Calculated properties

Task: estimate the r2SCAN meta-GGA result for SrPtZn4 in P-6m2, No. 187.
Answer: heat of formation -0.43 eV atom⁻¹

Task: estimate the PET-OMat-S (machine-learned potential) result for Cr2Cu5Ni in I4/mmm, No. 139.
Answer: heat of formation 0.21 eV atom⁻¹

Task: estimate the GGA-PBEsol result for CoNi3SiGe in P3m1.
Answer: heat of formation -0.43 eV atom⁻¹

Q: What does r2SCAN meta-GGA give for BaSrRh2O6 in P3m1, No. 156 (remark: doubtful)?
A: The heat of formation is -1.86 eV atom⁻¹.

Task: estimate the vdW-DF-C09 result for Hf4C3O in Cmmm, No. 65 (remark: doubtful: it includes the strain energy of another functional's geometry).
Answer: heat of formation -1.59 eV atom⁻¹

Task: estimate the DFT-LDA result for NaBrF6 in R-3m, No. 166.
Answer: heat of formation -1.59 eV atom⁻¹

Task: estimate the RPA@r²SCAN result for Be4RuGe in F-43m, No. 216.
Answer: heat of formation -0.23 eV atom⁻¹

Q: What does r²SCAN+SOC give for Pd6AlSb in Amm2, No. 38 (remark: doubtful: it includes the strain energy of another functional's geometry)?
A: The heat of formation is -0.51 eV atom⁻¹.

Q: What does GGA-PBEsol give for PbHgZn2Te2Se2 in P1, No. 1?
A: The heat of formation is -0.33 eV atom⁻¹.

Q: What does r2SCAN meta-GGA give for Y4PdCu2Zn in R-3m?
A: The heat of formation is -0.45 eV atom⁻¹.

Q: What does r2SCAN meta-GGA give for Co5Ir2 in C2/m, No. 12 (remark: doubtful: it includes the strain energy of another functional's geometry)?
A: The heat of formation is 0.06 eV atom⁻¹.

Q: What does r2SCAN meta-GGA give for Co2PtAl3 in P4/mmm, No. 123?
A: The heat of formation is -0.69 eV atom⁻¹.

Q: What does HSE06 hybrid DFT give for NbS (niobium monosulfide) in P4/nmm, No. 129 (remark: doubtful: it includes the strain energy of another functional's geometry)?
A: The heat of formation is -0.88 eV atom⁻¹.

Q: What does r²SCAN+rVV10 give for SnHfMoSe6 in P3m1?
A: The heat of formation is -0.75 eV atom⁻¹.

Task: estimate the HSE06 hybrid DFT result for CsBe4Sb3 in P4/mmm (remark: doubtful: it includes the strain energy of another functional's geometry).
Answer: heat of formation 0.01 eV atom⁻¹

Task: estimate the r2SCAN meta-GGA result for FeSn (iron monostannide) in C2/m, No. 12 (ferromagnetically ordered) (remark: doubtful: it includes the strain energy of another functional's geometry).
Answer: heat of formation 0.16 eV atom⁻¹

Task: estimate the BEEF-vdW result for Pt10InPb in Pmmm.
Answer: heat of formation -0.12 eV atom⁻¹

Q: What does r2SCAN meta-GGA give for Rb2I3BrF2 in Amm2 (Amm2 order with 0% unlike pairs)?
A: The heat of formation is -1.53 eV atom⁻¹.

Task: estimate the rVV10 result for AsOI in P-1, No. 2.
Answer: heat of formation -0.87 eV atom⁻¹

Task: estimate the GGA-PBEsol result for Y2SbTe in Imma.
Answer: heat of formation -1.33 eV atom⁻¹

Q: What does DFT-LDA give for Cr3C2 (chrome carbide) in Cmcm, No. 63 (remark: doubtful: it includes the strain energy of another functional's geometry)?
A: The heat of formation is -0.21 eV atom⁻¹.
Experiment gives Cr3C2 (orthorhombic, Pnma) a formation enthalpy of -87.8 kJ/mol (298 K).

Task: estimate the r2SCAN meta-GGA result for Ga7P2As2Sb3 in R3m, No. 160.
Answer: heat of formation -0.31 eV atom⁻¹

Task: estimate the vdW-DF-cx result for MgCdSSe in R3m, No. 160 (remark: doubtful: it includes the strain energy of another functional's geometry).
Answer: heat of formation -0.98 eV atom⁻¹

Q: What does GGA-PBEsol give for W2CrMo in P4/mmm, No. 123?
A: The heat of formation is 0.05 eV atom⁻¹.

Task: estimate the SOGGA result for ReFe6Ge6 in P6/mmm, No. 191 (remark: doubtful: it includes the strain energy of another functional's geometry).
Answer: heat of formation -0.09 eV atom⁻¹

Q: What does PET-OMat-S (machine-learned potential) give for MnCo2Al in Pm-3m?
A: The heat of formation is -0.34 eV atom⁻¹.
Experimentally, MnCo2Al (alloy, Pm-3m) has a formation enthalpy of -110.4 kJ/mol (298 K, high-temperature direct synthesis calorimetry).

Task: estimate the MACE-MPA-0 (machine-learned potential) result for Sn5Ge2C3 in R3m.
Answer: heat of formation 0.52 eV atom⁻¹

Task: estimate the GGA-PBEsol result for Y2NiO4 in I4/mmm.
Answer: heat of formation -2.63 eV atom⁻¹

Q: What does SevenNet-l3i5 (machine-learned potential) give for Co2AgCu2In in P-6m2, No. 187?
A: The heat of formation is 0.26 eV atom⁻¹.

Q: What does rVV10 give for C26H16Te2 in P2_1/c, No. 14?
A: The heat of formation is -0.01 eV atom⁻¹.

Q: What does r2SCAN meta-GGA give for Na2SiMoN4 in I-4, No. 82?
A: The heat of formation is -0.78 eV atom⁻¹.

Task: estimate the BLYP result for Ta8Pt in I4/mmm, No. 139 (remark: doubtful: it includes the strain energy of another functional's geometry).
Answer: heat of formation -0.17 eV atom⁻¹